formula; space group; case; method; remark; result; observed
D019 MoCo3; P63/mmc; -; r²SCAN; -; "cell parameter a 5.047 Å; c-axis lattice parameter 4.113 Å; volumetric mass density 9.984 g/cc; mean nearest-neighbour distance 2.483 Å; Co–neighbour distance averaged over the 12 closest atoms 2.519 Å"; a = 5.13, c = 4.119 Å (κ, MgCd3 type)
HfRh; Cmcm, orthorhombic; -; r2SCAN+rVV10; -; volume per atom 17 Å³ per atom; HfRh (Pm-3m): volume = 16.80 Å³/atom (diffraction)
beta-BeO; -; +2% strain along [110], no Poisson relaxation; Tersoff (force field); doubtful: the cell isn't fully relaxed; "ΔE vs. the undeformed cell 3.143 meV per atom; uniaxial tensile stress (negative in compression) 5.800 GPa"; -
ordered Cd0.8Mg0.2S0.8Te0.2; I-4m2, tetragonal; -; HISS; -; theoretical band gap 1.9 eV; -
GaAl2N3; Imm2, orthorhombic; P = 12 GPa; HSE06; -; theoretical direct gap Eg,dir 4.682 eV; GaAl2N3 (alloy, P63mc): band gap = 4.87 eV (film, optical transmittance and reflectance)
Cs2KRbAu2P2; Pm; at 4 GPa; HSE06; without LO-TO splitting; top zone-centre optical mode 336 cm-1; -
chalcopyrite AgInSe2; -; ε_[110] = -3%, uniaxial; HSE06; -; "cell parameter a 6.076 Å; c-axis lattice parameter 12.14 Å; volumetric mass density 5.642 g/cc; mean nearest-neighbour distance 2.614 Å; min. Se–1NN distance 2.598 Å; longest Se bond length in the first coordination shell 2.662 Å"; unstrained AgInSe2 (chalcopyrite, I-42d): a = 6.095, c = 11.69 Å (298 K), density = 5.81 g/cm³ (X-ray)
Ag2CuPSe4; I-4, tetragonal; -; LDA; doubtful: the gap is so narrow that the bands may be crossed or inverted; theoretical direct gap Eg,dir 0.092 eV; -
ordered CdS0.8Se0.2; R3m, rhombohedral; P = 8 GPa; B3LYP; -; theoretical direct gap Eg,dir 2.117 eV; -
Ti4SbN2S; P-6m2; -; r²SCAN; -; "volumetric mass density 5.822 g/cc; mean nearest-neighbour distance 2.264 Å; cell parameter a 3.226 Å; c-axis lattice parameter 11.82 Å; average distance from the Sb site to its 6 nearest neighbors 2.852 Å"; -
Pt3Ag5; R-3m, rhombohedral; -; LAK; -; volume per atom 18 Å³ per atom; -
Bi2OS2; P4/nmm, tetragonal; +2% biaxial strain parallel to (001); rVV10; -; minimum optical phonon frequency ω_min at the Γ point (imaginary modes negative) -50.23 cm-1; -
anti-CdI2-type Ti2O; -; strained +3% in shear between [11-20] and [1-100]; PET-OMat-S (machine-learned potential); -; minimum optical phonon frequency ω_min at the Γ point (imaginary modes negative) 144.6 cm-1; -
Be3N2; P63/mmc, hexagonal; -; PBEsol; -; "modulus of rigidity (Hill average) 178.8 GPa; Hill Young's modulus EH 420.8 GPa; elastic stiffness c11 481.4 GPa; elastic stiffness c12 126.5 GPa; elastic stiffness c13 75.79 GPa"; -
Ge4C; R3m, rhombohedral; -; r²SCAN; without LO-TO splitting; top zone-centre optical mode 634 cm-1; -
Ta3W5; Pmm2; -; PET-OMAD-S (machine-learned potential); without LO-TO splitting; top zone-centre optical mode 254 cm-1; -
Ru2Ni; P-62m, hexagonal; -; vdW-DF2; -; E_form 0.1 eV per atom; -
ordered SrSn0.5Si0.5O3; P21, monoclinic; -; PBEsol; -; static dielectric constant κ 10; -
AgBO2; Cc, monoclinic; -; r²SCAN; -; volume per atom 14 Å³ per atom; -
Ti3Mo2Al; P4/mmm, tetragonal; -; PET-OMat-S (machine-learned potential); without LO-TO splitting; top zone-centre optical mode 303 cm-1; -
ScSbTi4O11; Cm, monoclinic; -; r²SCAN; doubtful; effective mass of electrons 1.50 mₑ; -
Lu3ScB8; P6/mmm; +2% biaxial strain in the (11-20) plane; HSE06; -; "mean density of states in a window of roughly ±0.4 eV centred on EF 0.228 states/eV per atom; ΔE vs. the undeformed cell 12.55 meV per atom; mean biaxial stress (tension positive) 8.816 GPa"; -
ordered InP0.6Sb0.4; R3m, rhombohedral; -; HISS; -; theoretical band gap 0.2 eV; -
ordered In1.5Ga0.5Te5; Cm, monoclinic; -; PET-MAD-S 1.6+D3(BJ) (machine-learned potential); -; "modulus of rigidity (Hill average) 10.57 GPa; Hill Young's modulus EH 26.84 GPa; ω_max(Γ) of the simulation cell 233.1 cm-1; ν_VRH 0.270"; -